Simulation summary

LaTaN2O [P4mm]; WC; average volume per atom: 13.4 A^3/atom
FePtAuCu [I-4m2]; MACE-MPA-0 (machine-learned potential); bulk modulus B0: 173 GPa
NbMnGaC [P-6m2]; PET-OMat-S (machine-learned potential); bulk modulus B0: 148 GPa
BaTiSe3 [P3m1]; mBJ+SOC; theoretical Eg (direct): 0.995 eV [measured: BaTiSe3 (P31c): band gap 0.2 eV (lowest absorption edge in polarised infrared transmission)]
FeMoB2 [Amm2]; DFT (r2SCAN); average volume per atom: 9.4 A^3/atom
Ba2SrHf3O9 [P4/mmm], under an applied pressure of 6 GPa; DFT (PBEsol); average volume per atom: 13.8 A^3/atom
Fe2Pd8Co [C2/m]; MACE-MPA-0 (machine-learned potential); E_f: -0.05 eV per atom
NiAu3 [I4/mmm]; rMS-RPBEl; theoretical E_gap: 0.00 eV
Zn2Ti2SnO8 [C2/m]; hybrid DFT (HSE06); ⟨dNN⟩ (Zn site, 6-fold coordination): 2.419 angstrom
CdPbO3 [R-3]; SevenNet-0 (machine-learned potential); elastic stiffness c44: 26.52 GPa; Poisson's ratio from the Hill-averaged bulk and shear moduli: 0.357; aggregate compressional wave velocity VP: 4.289 km/s; polycrystalline shear wave velocity: 2.020 km/s; Debye temperature ΘD from the average sound velocity: 276.1 K
Fe2CoB2 [P4/mbm]; SevenNet-0 (machine-learned potential) (remark: doubtful: it relaxed to a cell whose proportions differ from the given one's by over 8%); Voigt–Reuss–Hill shear modulus: 108.0 GPa; VRH Young's modulus: 283.9 GPa; elastic stiffness c11: 398.5 GPa; elastic stiffness c12: 221.5 GPa; elastic stiffness c13: 194.6 GPa; elastic stiffness c33: 309.6 GPa
AsSbSTe2 [Imm2]; DFT (PBEsol); density of states within about 0.2 eV of the Fermi energy: 0.594 states/eV per atom